Crystal	Space group	Case	Method	Mean atomic volume [Å3/atom]	experiment
rock-salt ZnS	Fm-3m	-	PET-OMAD-S (machine-learned potential)	16	ZnS (16-layer polytype, P63mc): volume = 19.78 Å³/atom (diffraction)
Nb2AsP	#44	-0.75% equibiaxial strain in (001)	PBEsol	16	-
silver copper oxide (AgCu3O2)	#166	at 4 gigapascals	PBEsol	13	-
niobium titanium tungsten oxide (Nb2TiWO8)	#8	under uniaxial strain of +0.75% in the [001] direction	SevenNet-0 (machine-learned potential)	14	-
GeHfO2S	#123	-	SevenNet-0 (machine-learned potential)	17	-
NiAs-type TiSb	#194	initialized in the P63/mmc phase	PBE	22	volume = 22.91 Å³/atom (diffraction)
Ga2AlN3	P63mc	-	PBE	11	-
Ru2Co3Au3 intermetallic	#99	under uniaxial strain of +2% in the [100] direction	MACE-MPA-0 (machine-learned potential)	15	-
Ag2PbAsI	#156	-0.75% equibiaxial strain in (0001)	MACE-MPA-0 (machine-learned potential)	29	-
Nb2Ti3N5	I4/mmm	+3% uniaxial strain along [100]	PBEsol	10	-
rhombohedral Sb	#166	+1% equibiaxial strain in (0001)	SevenNet-0 (machine-learned potential)	32	unstrained Sb (R-3m): volume = 29.96 Å³/atom (4 K, diffraction)
L12 Pt3Zn	-	-	PBE	15	volume = 14.75 Å³/atom (diffraction)